Calculated properties

Compound, Symmetry, Case, Method, Remark, Computed smallest direct gap [eV], experimental value
Ga3In4P2As5, #160, -, DFT-r2SCAN, doubtful: the gap is so narrow that the bands may be crossed or inverted, 0.144, -
AgInTe2, I-42d, at 1.5 GPa, GLLB-SC, -, 0.754, "AgInTe2 (I-42d) at ambient pressure: smallest direct gap = 1.12 eV (300 K, absorption)"
BeZn3S4, P-43m, -, AM05+U, -, 3.054, -
cubic double perovskite barium zinc tungstate, -, -, BEEF-vdW, -, 3.095, -
YIn3Sc2N6, #12, -, B1WC, -, 3.306, -
Sr4AsBiO, #107, -, DFT-HSE06, -, 1.764, -
ZnCdMg2Se4, #115, -, DFT-HSE06, -, 2.672, -
ScAgS2, C2, -, TASK, -, 2.411, -
GaS, R-3m, -2% uniaxial strain along [11-20], revPBE0, -, 3.569, "GaS (3-layer polytype, R-3m): band gap = 2.55 eV (film, room-temperature photoluminescence)"
Ga3YN4, #25, -, TPSSh, -, 2.392, -
In2Y2Se5S, #8, "-4.5% uniaxial strain along [001], other dimensions held", DD-RSH-CAM, -, 1.544, -
In3PAsSb, #21, -, CAM-B3LYP, -, 2.398, -
MoSSe, Cm, -, GFN1-xTB (tight binding), doubtful: it relaxed to a cell whose proportions differ from the given one's by over 8%, 1.309, -
ZnY6GeN8, #111, -, evGW0@PBEsol, -, 1.177, -
LaRbSTe, #160, -, vdW-DF3-opt2, -, 2.021, -
AlGa2ScN4, #82, -, DFT-HSE06, -, 4.454, -
silicon(IV) chloride, #217, -, DFT-PBEsol, -, 5.999, -
K2MgH3F, Immm, +2% biaxial strain in the (001) plane, DFT-PBEsol, -, 3.747, -
Cs2SF4Cl2, #87, -, DFT-HSE06, -, 3.154, -
Sc4Se3STe2, #5, +2% biaxial strain in the (010) plane, EV93, -, 1.204, -
Hg2Cd4Se2TeS3, #5, at 4 GPa, DFT-HSE06, -, 1.220, -
CdSrSSe, #160, -, r2SCAN+D3(BJ)-ATM, -, 2.435, -
Ga3In2Sb5, #119, -, DFT-HSE06, -, 0.419, "Ga0.6In0.4Sb (alloy, F-43m): band gap = 0.4 eV (polycrystal, 300 K, electrical and optical)"
InAlSb2, R3m, "+1.5% biaxial strain in the (0001) plane, other dimensions held", DFT-PBEsol, -, 0.265, -